{"formula": "RbAlHf2S6", "sg": "P4/mmm", "xc": "mBJ", "theoretical bandgap [eV]": 1.20}
{"formula": "Cu", "case": "(001) thin film, t ≈ 7 Å, outermost Cu atoms replaced with Ru", "xc": "DFT (PBEsol)", "theoretical bandgap [eV]": 0.00}
{"formula": "rock-salt SrO", "sg": "Fm-3m", "case": "(001) surface, 10.4 Å film", "xc": "HSE06 hybrid DFT", "theoretical bandgap [eV]": 3.37, "observed": "bulk SrO (Fm-3m): band gap = 5.8 eV"}
{"formula": "IrRhAl2", "sg": "P4/mmm", "xc": "optB88-vdW", "theoretical bandgap [eV]": 0.00}
{"formula": "ferroelectric LiNbO3", "sg": "R3c", "xc": "GW (G0W0 from PBE)", "theoretical bandgap [eV]": 5.01, "observed": "band gap = 4.0 eV (approximate value)"}
{"formula": "Sc3GaN4", "sg": "Cmmm", "xc": "HSE06 hybrid DFT", "theoretical bandgap [eV]": 1.52}
{"formula": "orthorhombic GeSe", "xc": "PBE0@PBE", "theoretical bandgap [eV]": 1.79, "observed": "band gap = 1.08 eV (powder, optical reflectance)"}
{"formula": "tetragonal SiS2", "sg": "I-42d", "xc": "GW (G0W0 from PBE)", "theoretical bandgap [eV]": 4.25}
{"formula": "ZrSnSe3S", "case": "sheet", "xc": "HSE06 hybrid DFT", "theoretical bandgap [eV]": 0.44}
{"formula": "WSeTe", "sg": "Imm2", "case": "2D form, number of layers: 2", "xc": "DFT-LDA", "theoretical bandgap [eV]": 1.10}
{"formula": "GeHf2N4", "sg": "P21/m", "xc": "HSE06 hybrid DFT", "theoretical bandgap [eV]": 2.74}
{"formula": "Si3Ge5", "sg": "P-43m", "xc": "DFT (PBEsol)", "theoretical bandgap [eV]": 0.30}
{"formula": "(110)-oriented Ni3Ga2Sb2 surface", "sg": "C2/m", "case": "slab thickness = 10.9 Å", "xc": "DFT (PBE)", "theoretical bandgap [eV]": 0.00}
{"formula": "GeSn2S3Se3", "sg": "Cm", "case": "2D form, number of layers: 2", "xc": "r2SCAN meta-GGA", "theoretical bandgap [eV]": 0.69}
{"formula": "lautite (CuAsS)", "xc": "optB86b-vdW", "theoretical bandgap [eV]": 0.00}
{"formula": "LiCuClBr", "sg": "P3m1", "case": "(11-20) surface, 7.8 Å film", "xc": "r2SCAN+D3(BJ)", "theoretical bandgap [eV]": 2.82}